Simulation summary

- CaPb2Br6, substitutional selenium impurity at the bromine site (next to 3 Pb) in a sheet, 1/18 substitution: HSE06 computed maximum gap around the Fermi energy 2.544 eV, computed highest occupied to lowest unoccupied eigenvalue gap 1.098 eV, net spin magnetisation per cell 1 Bohr magnetons, largest local magnetic moment (spin contribution) 0.509 Bohr magnetons
- Ag6SiSO8 (I4_1/amd, no. 141): SCAN+rVV10 computed maximum gap around the Fermi energy 1.006 eV, computed highest occupied to lowest unoccupied eigenvalue gap 0.022 eV
- CdZn3Te4 (R3m, no. 160), neutral cadmium-on-tellurium antisite defect (site 4 of 4), 32-site supercell: HSE06 computed maximum gap around the Fermi energy 0.462 eV
- K4HClBr2 (P2/m), neutral Cu interstitial, 32-atom cell: PBEsol (remark: doubtful) computed maximum gap around the Fermi energy 1.233 eV
- Cd3ZnS4 (P3m1, no. 156), substitutional copper impurity at the zinc site (site 1 of 2), 1/6 substitution: PBEsol (remark: doubtful: the moment doesn't fit the electron count, so bands are partly filled on this k-mesh) computed maximum gap around the Fermi energy 0.990 eV, computed highest occupied to lowest unoccupied eigenvalue gap 0.000 eV
- M-YTaO4, substitutional bismuth impurity at the yttrium site, 1/8 substitution: SG4 computed maximum gap around the Fermi energy 3.600 eV, computed highest occupied to lowest unoccupied eigenvalue gap 3.600 eV [measured: undoped YTaO4 (C2/c): band gap = 5.0 eV (transmittance)]
- BaO2 (Cmce, no. 64), substitutional fluorine impurity at the oxygen site (site 1 of 2), 1/16 substitution: DD-RSH-CAM (remark: doubtful) computed maximum gap around the Fermi energy 3.687 eV
- YGaAl6N8 (P-42m, no. 111): LDA computed maximum gap around the Fermi energy 2.617 eV, computed highest occupied to lowest unoccupied eigenvalue gap 2.617 eV